Simulation summary

r2SCAN run on zinc-blende CaS finished: atomic volume = 31.0 Å3/atom [measured: CaS (Fm-3m): volume 23.03 Å³/atom (diffraction)]
HSE06 run on Zn4TeSe3 [I-42m] finished: atomic volume = 24.5 Å3/atom
r2SCAN run on Ag3AsSe4 [Pmn21] finished: atomic volume = 25.3 Å3/atom
r2SCAN run on AuIrSe4 [P2/m] finished: atomic volume = 22.1 Å3/atom
r2SCAN run on LaNb8O14 [Pbam] finished: atomic volume = 12.3 Å3/atom
HSE06 run on Ag2HgSnTeSe3 [P1] finished: atomic volume = 29.8 Å3/atom
r2SCAN+rVV10 run on KZn(CO3)F [P-6c2] finished: atomic volume = 12.7 Å3/atom [measured: volume 13.02 Å³/atom (293 K, diffraction)]
rev-vdW-DF2 run on ZrTe5 [Cmcm] finished: atomic volume = 33.5 Å3/atom
r2SCAN run on Y2Ni4GaSi3 [P-4m2] finished: atomic volume = 15.0 Å3/atom
r2SCAN run on YZrPt6 [Fm-3m] finished: atomic volume = 16.7 Å3/atom
r2SCAN run on Y6Mg5Sn [Cmmm] finished: atomic volume = 27.2 Å3/atom
r2SCAN+rVV10 run on Ge8Te7S [R3m] finished: atomic volume = 26.6 Å3/atom
r2SCAN run on HoScOs [Pnma] finished: atomic volume = 21.3 Å3/atom
r2SCAN+U run on Sr2GaTaO6 [I4/m] finished: atomic volume = 12.3 Å3/atom [measured: volume 12.27 Å³/atom (298 K, diffraction)]
r2SCAN run on NdRhCu [Imma] finished: atomic volume = 17.8 Å3/atom
r2SCAN+rVV10 run on RaAg2GeS4 [I222] finished: atomic volume = 24.2 Å3/atom